intermetallic CoNi2 in P-3m1, strained +2.25% in shear between [1-100] and [0001]
functional: r2SCAN+rVV10
magnetization M: 1.07 μB/atom

V3S4Se2 in P-3m1
functional: PBE+D3(BJ)
magnetization M: 0.15 μB/atom

silver gold manganese arsenide (AgAuMn2As2) in P-4m2, lattice fixed to that of AgCuMn2As2
functional: DFT (PBE)
magnetization M: 1.12 μB/atom

CuGe2SnO5 in P3m1
functional: LDA+U
magnetization M: 0.03 μB/atom

strontium titanium chromium oxide (Sr4TiCr2O10) in Imm2
functional: DFT (r2SCAN)
magnetization M: 0.23 μB/atom

Fe3Co in Cmmm, -1.5% uniaxial strain along [010]
functional: DFT (PBE)
magnetization M: 2.29 μB/atom
lab value: unstrained Fe0.75Co0.25 (alloy, Im-3m): saturation moment per atom 2.45 μB (magnetization)

MnTiO3-II
functional: DFT (PBEsol)
remark: not the ground state
magnetization M: 1.00 μB/atom

FeO in Fm-3m
functional: DFT (r2SCAN)
magnetization M: 2.00 μB/atom

intermetallic CoAu2Cu in C2/m, +2% biaxial strain parallel to (100)
functional: DFT (r2SCAN)
magnetization M: 0.51 μB/atom

Nb3Co3Ge2Si in P-62m, -1% biaxial strain parallel to (10-10)
functional: DFT (PBE)
magnetization M: 0.18 μB/atom

chromium silver telluride (Cr2AgTe4) in Fd-3m
functional: DFT (PBE)
magnetization M: 0.78 μB/atom

SnNiPF in P4/mmm, 4 GPa
functional: DFT (PBE)
magnetization M: 0.19 μB/atom

rutile VO2 in P42/mnm
functional: r2SCAN+rVV10
magnetization M: 0.33 μB/atom

maricite NaMnPO4, -1% biaxial strain parallel to (100)
functional: DFT (r2SCAN)
remark: not the ground state
magnetization M: 0.71 μB/atom

antiperovskite Fe3RhN, +0.5% biaxial strain parallel to (001)
functional: DFT (PBEsol)
magnetization M: 1.62 μB/atom
lab value: unstrained Fe3RhN (Pm-3m): saturation moment per atom 1.66 μB (powder, saturation magnetisation)

Zr2VIr3Si3 in Amm2
functional: DFT (PBE)
magnetization M: 0.16 μB/atom

intermetallic MnNiAg2 in P4/mmm, lattice fixed to that of MnNiZn2
functional: DFT (PBEsol)
magnetization M: 0.84 μB/atom

hafnium titanium chromium nitride (Hf2Ti2CrN5) in Imm2
functional: DFT (LDA)
magnetization M: 0.21 μB/atom

hafnium chromium titanium nitride (HfCrTiN3) in Imm2
functional: DFT (PBE)
magnetization M: 0.35 μB/atom

magnesium nickel oxide (MgNi3O4) in R-3m
functional: WC
magnetization M: 0.00 μB/atom

lithium manganese arsenide (LiMnAs) in P4/nmm
functional: BLYP
magnetization M: 0.00 μB/atom

Na8Fe5O10 in Cm
functional: DFT (r2SCAN)
magnetization M: 0.78 μB/atom

Ge2MoCrTe6, sheet
functional: rVV10
magnetization M: 0.60 μB/atom

hafnium titanium vanadium selenide (Hf2TiVSe8) in Pm
functional: DFT (PBEsol)
magnetization M: 0.08 μB/atom

scandium cobalt fluoride (ScCoF5) in Cmcm
functional: DFT (r2SCAN)
magnetization M: 0.00 μB/atom

lithium iron telluride (Li2FeTe2) in P-4m2
functional: DFT (PBE)
remark: not the ground state
magnetization M: 0.80 μB/atom

monoclinic double perovskite Lu2MnNiO6
functional: PBE+U
magnetization M: 0.50 μB/atom
lab value: saturation moment per atom 0.52 μB (2.5 K, magnetometry)

intermetallic FeNi in P4/mmm, lattice fixed to that of FePt
functional: PBE+rVV10L
magnetization M: 1.76 μB/atom
lab value: unstrained Fe0.5Ni0.5 (alloy, Fm-3m): saturation moment per atom 1.69 μB (experimental value quoted from Swartzendruber et al.)

AgCrSeTe in R3m, +1.5% biaxial strain parallel to (0001)
functional: DFT (LDA)
magnetization M: 0.75 μB/atom

intermetallic Mn3Ni6InGa2 in P-3m1, +2.4% (0001) biaxial strain, out-of-plane dimension fixed
functional: DFT (PBE)
magnetization M: 1.05 μB/atom

intermetallic CaNiGa9 in P63/mmc
functional: DFT (PBE)
magnetization M: 0.00 μB/atom

cesium manganese nickel fluoride (Cs4MnNi3F12) in R-3m
functional: rSCAN
magnetization M: 0.55 μB/atom